Simulation summary

Q: What does mBJ give for ordered Cd₀.₅Zn₀.₅O (P1, #1) (Cm order with 58% unlike pairs)?
A: The calculated energy band gap is 1.79 eV.

Task: estimate the SCAN result for TlGaAs2 (P4/mmm) (remark: doubtful: it relaxed to a cell whose proportions differ from the given one's by over 8%).
Answer: heat of formation 0.33 eV atom⁻¹

Q: What does DFT (PBE) give for Al₂GaP₃ (Cc, #9) (+3.6% biaxial strain in the (010) plane, other dimensions held)?
A: The mean NN distance is 2.423 Å, the minimum first-shell coordination distance d_min of Ga is 2.430 Å and the maximum first-shell bond length around gallium is 2.467 Å.

Task: estimate the PBE+U result for NaVF4 (P21/c).
Answer: average volume per atom 13.8 Å³ per atom

Task: estimate the DFT (PBEsol) result for Sc₂AgNaTe₂Se₂ (P4/mmm, #123) (+3.6% shear strain between [110] and [001]).
Answer: DOS near E_F (about ±0.2 eV) 0.264 states/eV per atom, E_strained − E_unstrained 1.505 meV per atom and shear stress τ 0.600 GPa

Task: estimate the optB88-vdW result for SnAuAgLi (F-43m, #216) (remark: doubtful: it includes the strain energy of another functional's geometry).
Answer: heat of formation -0.24 eV atom⁻¹

Task: estimate the GW (G0W0@PBE) result for tetragonal PtS (+1.5% biaxial strain in the (001) plane).
Answer: calculated energy band gap 1.32 eV
When unstrained PtS (P42/mmc) is measured, the optical gap is 0.8 eV (298 K).

Task: estimate the revPBE result for B27 FeB (spins alternating (010) planes).
Answer: DOS near E_F (about ±0.2 eV) 0.772 states/eV per atom, maximum atom-resolved spin moment 1.338 μ_B and energy difference E − E(FM start) 65.31 meV per Fe atom
Measurements on FeB (Pnma) find an ordered moment of 1.1 μB (for Fe, 4 K, magnetisation).

Q: What does PBE+rVV10L give for trigonal Te (P3₁21, #152) (-1.5% uniaxial strain along [11-20])?
A: The E_strained − E_unstrained is 0.675 meV per atom and the uniaxial stress (+ tensile, − compressive) is -0.425 GPa.

Task: estimate the DFT (PBE) result for MnTiSr₂O₆ (P4/mmm, #123) (remark: not the ground state; doubtful: it includes the strain energy of another functional's geometry).
Answer: heat of formation -2.80 eV atom⁻¹

Task: estimate the vdW-DF result for Ag2PdAl (F-43m).
Answer: average volume per atom 17.3 Å³ per atom

Q: What does PET-MAD-S 1.6 (machine-learned potential) give for SrNa₂SiS₄ (I-4, #82)?
A: The configurational energy (I-42m ordering taken as zero) is 81.50 meV per atom.

Q: What does PBE0@PBE give for wurtzite SiC (+2.4% biaxial strain in the (10-10) plane)?
A: The calculated energy band gap is 3.65 eV.
As measured, unstrained SiC (2H, P63mc) has a band gap of 3.2 eV.

Q: What does DFT (PBEsol) give for PdCo₂Fe₃ (P4/mmm, #123)?
A: The average volume per atom is 11.8 Å³ per atom.

Task: estimate the DFT (PBE) result for VTiCa₂O₆ (P4/mmm, #123).
Answer: degree of spin polarisation around E_F 43.82 %

Task: estimate the DFT (PBE) result for Cd₃F₂Br₄ (I4/mmm, #139) (remark: doubtful).
Answer: m_h* (harmonic average over directions) 1.506 m_0

Q: What does MS2 give for Hf4CrN5 (I4/m) (-3% biaxial strain in the (001) plane, other dimensions held) (remark: doubtful: the cells may be in different spin or electronic states, so their differences needn't come from the stated change)?
A: The net spin moment is 0.22 μB/atom.

Task: estimate the DFT (PBE) result for ordered Sn₀.₂₅Si₀.₇₅C (P-43m, #215).
Answer: calculated smallest direct gap 1.818 eV

Q: What does DFT (PBEsol) give for Zn₅Ca (P6/mmm, #191)?
A: The average volume per atom is 16.8 Å³ per atom.

Q: What does GW (G0W0@LDA) give for CuAu-I Ga₀.₅Al₀.₅As?
A: The calculated smallest direct gap is 1.273 eV.

Task: estimate the PBE+D3(BJ)-ATM result for rutile GeO₂.
Answer: wavenumber of the lowest-lying optical phonon at the Brillouin zone centre (negative if imaginary) 146.1 cm⁻¹, mean high-frequency relative permittivity 4.522 and directionally averaged long-wavelength refractive index 2.127
In the lab, it shows an electronic permittivity of 4.4 (along c) and a refractive index of 2.016 (crystalline, 6-coordinated Ge, at 589 nm, mean over crystal directions if anisotropic).

Task: estimate the DFT-LDA result for Nb₂SnNiO₈ (C2/m, #12).
Answer: average volume per atom 12.9 Å³ per atom

Q: What does AM05 give for ordered Ta₀.₅Nb₀.₅N (Imm2, #44) (+3% uniaxial strain along [001], other dimensions held)?
A: The E_strained − E_unstrained is 17.80 meV per atom and the uniaxial stress (+ tensile, − compressive) is 17.69 GPa.

Q: What does DFT (PBE) give for SnInCu₆ (P4/mmm, #123) (+0.5% biaxial strain in the (001) plane) (remark: doubtful)?
A: The E_strained − E_unstrained is 0.307 meV per atom.

Task: estimate the revPBE result for a two-dimensional structure of PbVTiS₆.
Answer: WF 5.87 eV

Q: What does MACE-MPA-0 (machine-learned potential) give for ordered Ga₀.₅Al₀.₂₅In₀.₂₅As₀.₂₅Sb₀.₇₅ (Cm, #8)?
A: The heat of formation is -0.18 eV atom⁻¹.

Task: estimate the rev-vdW-DF2 result for NbTi₃ZrN₅ (I4mm, #107) (-1.2% biaxial strain in the (001) plane).
Answer: average volume per atom 10.2 Å³ per atom

Q: What does DFT-LDA give for NbFeBa₂O₆ (P4/mmm, #123) (-3% biaxial strain in the (110) plane) (remark: not the ground state)?
A: The net spin moment is 0.32 μB/atom.

Task: estimate the PET-OMAD-S (machine-learned potential) result for TaW3GeSi7 (Cm) (+4.5% uniaxial strain along [010]).
Answer: average volume per atom 14.2 Å³ per atom

Q: What does DFT (PBE) give for Sn₂Fe₅HfGe₂ (Cm, #8) (+2% biaxial strain in the (100) plane)?
A: The maximum first-shell bond length around germanium is 3.105 Å and the strain component in the direction normal to (100) is -1.286 %.

Task: estimate the PET-OMat-S (machine-learned potential) result for ScGa2Al3N6 (Cm).
Answer: wavenumber of the lowest-lying optical phonon at the Brillouin zone centre (negative if imaginary) 142.8 cm⁻¹

Task: estimate the HSE06@PBE result for HCl (I4mm) (at 4 GPa).
Answer: calculated smallest direct gap 6.804 eV